Simulation summary

* V4Co3Pd3 [Pm]: PET-OMat-S (machine-learned potential) volume 13.1 Å³/atom
* WRh3 [Pmmn]: GGA-PBEsol volume 13.9 Å³/atom; vs expt.: WRh3 (P63/mmc): volume 14.00 Å³/atom (diffraction)
* Y2NiAl4Si2 [I4/mmm]: r²SCAN volume 17.9 Å³/atom
* Ta3Ir [Pm-3n]: r²SCAN volume 17.0 Å³/atom
* FeCo4Ga5 [P4/mmm]: PET-OMat-S (machine-learned potential) volume 12.0 Å³/atom
* Ba2NiF6 [P-3m1]: SCAN+rVV10 volume 14.0 Å³/atom
* Na2CaMgBr6 [R3]: r²SCAN volume 28.9 Å³/atom
* Ca2N2I [C2/c]: r²SCAN volume 20.1 Å³/atom
* Pb2CdSe3 [P-3m1]: HSE06 volume 27.1 Å³/atom
* Cd3HgTe4 [Amm2]: GGA-PBEsol volume 36.2 Å³/atom
* KPtF6 [R-3m]: GGA-PBEsol volume 15.3 Å³/atom
* Rb5CuSb2 [R-3m]: optB88-vdW volume 38.9 Å³/atom
* Cu2PbS2Se [Cm]: PET-OMat-S (machine-learned potential) volume 22.5 Å³/atom
* scheelite-type CaMoO4 [I41/a]: PET-OMAD-S (machine-learned potential) volume 12.8 Å³/atom; vs expt.: volume 12.99 Å³/atom (298 K, diffraction)
* BaSrCa2Bi2S [Fmm2]: HSE06 volume 35.3 Å³/atom
* BaSnO2 [Pmmn]: MS0 volume 24.9 Å³/atom